First-principles data

- trigonal BaSr4CaO6 (space group P3m1): HSE06 total magnetic moment per atom 0.00 μ_B/atom
- monoclinic RbBi(IO3)4 (space group Cc): r2SCAN+rVV10 calculated VBM–CBM gap 3.57 eV
- cubic La4As3 (space group I-43d): a learned potential, quasi-harmonic to first order, on a structure that the potential relaxed and DFT didn't mean linear thermal expansivity at 300 K calculated with a machine-learned force field (MLFF) 11.5 10⁻⁶/K, MLIP-predicted mean CLTE, 300 K to 1000 K 11.8 10⁻⁶/K, thermodynamic Grüneisen parameter at 300 K computed with a machine-learned interatomic potential 1.64, thermal pressure coefficient αK_T at 300 K (MLIP) 2.42 MPa/K, axial thermal expansivity along a at T = 300 K using a machine-learned force field 11.5 10⁻⁶/K, coefficient of thermal expansion in the b direction at 300 K calculated with a machine learning interatomic potential 11.5 10⁻⁶/K
- monoclinic Na5Ir2(HF2)F10 (space group C2), no spin: r2SCAN calculated Eg (direct) 2.01 eV
- hexagonal beryllium fluoride (space group P63mc): r2SCAN+rVV10 cell volume per atom 15.0 Å3/atom [experiment: BeF2 (P6222): volume 12.43 Å³/atom (diffraction)]
- hexagonal BaGe5 (space group P6/mmm): r2SCAN E_f -0.11 eV atom⁻¹
- tetragonal BaZnInPb2 (space group I4mm): r2SCAN density 8.07 g/cm³, E_hull (compound itself excluded from the hull) 13 meV atom⁻¹, cohesion energy 2.74 eV atom⁻¹, DOS(EF) 0.30 per eV per atom
- scheelite-type bismuth arsenate: r2SCAN hole effective mass in the heaviest direction 1.49 mₑ, VB1–VB2 splitting at the VBM 0.52 eV, minimum interband spacing to the next-higher band over near-edge electron states 1.01 eV, smallest energy separation to the next band among states near the valence band maximum 0.26 eV
- ZrSCl (space group Cmcm): r2SCAN+rVV10 density 3.77 g/cm³, E_hull (compound itself excluded from the hull) 22 meV atom⁻¹, cohesion energy 5.44 eV atom⁻¹, DOS(EF) 0.36 per eV per atom
- orthorhombic scandium oxyhydroxide (space group Pmn21): optB86b-vdW total magnetic moment per atom 0.00 μ_B/atom
- half-Heusler VNiSb: r2SCAN energy width of the hyperbolic regime 0.00 eV, CIELAB chroma 4, perceptual lightness L* 72, a* (+ red, − green) -1, CIELAB b* -4, minimum plasma frequency over polarization directions 1.30 eV
- hexagonal CsV3O6(SeO3)(TeO3) (space group P63): r2SCAN, harmonic lowest zone-centre optical mode frequency calculated with r2SCAN (negative if imaginary) 51 1/cm, highest zone-centre mode frequency from r²SCAN, neglecting LO–TO splitting 969 1/cm, min. cell-doubling phonon freq. (r2SCAN, imaginary as negative) 32 1/cm, r2SCAN most negative phonon frequency (0 if no imaginary modes) 0 1/cm, max. phonon freq. (r2SCAN) 975 1/cm, ⟨ωph⟩ (r2SCAN) 385 1/cm